First-principles data

With DFT-r2SCAN, we obtain for ordered Cd$_{0.5}$Hg$_{0.5}$S in C2, No. 5 (+2.4% biaxial strain in the (010) plane) a strain normal to the (010) plane of -1.743 %.
Calculations on AlNbO$_{4}$ in F$\bar{4}$3m, No. 216 (at 6 GPa) with rMGGAC yield a calculated band gap of 5.85 eV.
With r2SCAN+D3(BJ), we obtain for Sc2GeS4 in R-3m (on the lattice of Sc2GeSe4) a mean distance to the nearest neighbour of 2.465 Å and a mean distance from the S site to its 3 nearest neighbours of 2.470 Å.
Calculations on Ir$_{9}$Nb$_{2}$Ti in P$\bar{3}$m1, No. 164 with MS1 (remark: doubtful: it includes the strain energy of another functional's geometry) yield a formation energy of -0.71 eV per atom.
With optB88-vdW, we obtain for Ag$_{4}$HfMg in Cmmm, No. 65 (at 6 GPa) a volume of 17.3 Å³ per atom.
With HSE06+D3(BJ), we obtain for CuPS$_{4}$ in P$\bar{1}$, No. 2 (remark: doubtful) a mean electron effective mass of 0.79 electron masses.
With vdW-DF2, we obtain for CGe$_{4}$SiSn$_{2}$ in Fmm2, No. 42 (+2.4% uniaxial strain along [001]) a volume of 25.2 Å³ per atom.
With DFT (LDA), we obtain for Ge$_{5}$Pb in Imm2, No. 44 an elastic Debye temperature of 290.2 K.
With DFT (LDA), we obtain for rhombohedral BaTiO3 in R3m (+1.6% biaxial strain in the (11-20) plane) an energy relative to the unstrained cell of 5.615 meV/atom and a mean in-plane stress, positive in tension of 4.501 GPa.
With r2SCAN+D3(BJ)-ATM, we obtain for B$_{2}$GaRh$_{2}$ in I4/mmm, No. 139 a density of states within about 0.2 eV of the Fermi level of 0.304 states/eV per atom, a Drude plasma energy (mean over directions) of 4.357 eV, a Drude plasma energy (in the basal plane) of 4.983 eV, a Drude plasma energy (along c) of 2.698 eV, a resistivity times mean free path, ρλ (mean over directions) of 13.27 10⁻¹⁶ Ω m² and a resistivity times mean free path, ρλ (in the basal plane) of 10.02 10⁻¹⁶ Ω m².
Calculations on BrCa$_{2}$N in R3m, No. 160 with evGW0@PBEsol yield a calculated smallest direct gap of 3.614 eV.
With DFT-PBEsol, we obtain for GaIr in P6$_{3}$/mmc, No. 194 (remark: doubtful: the cell is unstable against strain in DFT) an elastic constant C11 of 130.1 GPa, an elastic constant C12 of 216.3 GPa, an elastic constant C13 of 182.7 GPa, an elastic constant C33 of 329.6 GPa and an elastic constant C44 of 142.7 GPa.
With DFT-r2SCAN, we obtain for Zr2V3Cr in R-3m a density of states within about 0.2 eV of the Fermi level of 1.234 states/eV per atom.
Calculations on MgN$_{4}$WZn$_{2}$ in I$\bar{4}$2m, No. 121 with B1WC yield a calculated band gap of 3.52 eV.
With EV93, we obtain for AsMg$_{2}$O$_{6}$Sb in R$\bar{3}$, No. 148 a mean electronic relative permittivity of 4.868, a long-wavelength refractive index (mean over directions) of 2.206 and a birefringence (extraordinary less ordinary index) of 0.210.
With WC, we obtain for As$_{3}$Cd$_{2}$GePSi in P1, No. 1 a calculated band gap of 0.33 eV.
With DFT-r2SCAN, we obtain for CGe$_{2}$Hf$_{3}$Pt$_{3}$ in I$\bar{4}$m2, No. 119 (on the lattice of Ti3Pt3Ge2C) (remark: without LO-TO splitting) a highest zone-center phonon frequency of 329 cm⁻¹.
With mBEEF, we obtain for YPt2In in Fm-3m a density of states within about 0.2 eV of the Fermi level of 0.418 states/eV per atom and a mean Fermi velocity of 8.781 10⁵ m/s.
With PET-OMAD-S (machine-learned potential), we obtain for AsIn$_{4}$P$_{2}$Sb in P$\bar{4}$m2, No. 115 a bulk modulus of 54 GPa.
Calculations on Ba2ScSbO6 in Fm-3m (+2.25% biaxial strain in the (001) plane) with r2SCANh+SOC yield a calculated band gap of 4.79 eV. In the lab, unstrained Ba2ScSbO6 (Fm-3m) shows a band gap of 4.2 eV (powder, diffuse reflectance).
Calculations on BiSbO3 in Pna21 (+1.5% uniaxial strain along [100]) with SevenNet-0 (machine-learned potential) yield an energy relative to the unstrained cell of 0.552 meV/atom and a uniaxial stress, positive in tension of 0.644 GPa.
With PET-OMAD-S+D3(BJ) (machine-learned potential), we obtain for BiInS$_{3}$ in C2/m, No. 12 (remark: without LO-TO splitting) a highest zone-center phonon frequency of 309 cm⁻¹.
With DFT-HSE06, we obtain for CdMgS$_{4}$Zn$_{2}$ in P$\bar{4}$2m, No. 111 (+2% biaxial strain in the (001) plane) a lattice constant a of 5.687 Å, a lattice constant c of 5.501 Å, a density of 3.693 g/cm³, a mean distance to the nearest neighbour of 2.410 Å, a shortest distance from Cd to its first shell of neighbours of 2.532 Å and a longest distance from Cd to its first shell of neighbours of 2.532 Å.
Calculations on CoNiTa$_{4}$ in I422, No. 97 (+1.5% uniaxial strain along [001]) with DFT-PBEsol (remark: without LO-TO splitting) yield a highest zone-center phonon frequency of 322 cm⁻¹.